We ran MACE-MPA-0 (machine-learned potential) on Hf5Fe (C2/m) and found that its V/N is 19.9 Å³ per atom. When BiLaMg2O6 (R3, No. 146) (R3 ordered phase, 50% dissimilar pairs) is calculated with DFT-r2SCAN, the V/N is 12.8 Å³ per atom. As measured, unstrained BaSi2 (P-3m1) has a volume of 25.20 Å³/atom (diffraction). When trigonal barium silicide (-3% [1-100] uniaxial strain) is calculated with MS-PBEl, the V/N is 25.4 Å³ per atom. We ran DFT-r2SCAN on Mo4V2Ta3 (P-3m1, No. 164) and found that its V/N is 15.8 Å³ per atom. When CdGdAsO (P4/nmm, No. 129) (ε_biax = -0.8% in the (001) plane) is calculated with PET-OMat-S (machine-learned potential), the V/N is 19.7 Å³ per atom. We ran MACE-MPA-0 (machine-learned potential) on FeLuSr2O6 (Fm-3m, No. 225) (ε_biax = +1% in the (001) plane) (remark: not the ground state) and found that its V/N is 13.4 Å³ per atom. Experiment gives NbCo2 (Fd-3m) a volume of 12.95 Å³/atom (diffraction). We ran PET-OMat-S (machine-learned potential) on NbCo2 (C2/m) and found that its V/N is 12.9 Å³ per atom. When Ba2GeTe3 (P-3m1, No. 164) is calculated with DFT-HSE06, the V/N is 37.6 Å³ per atom.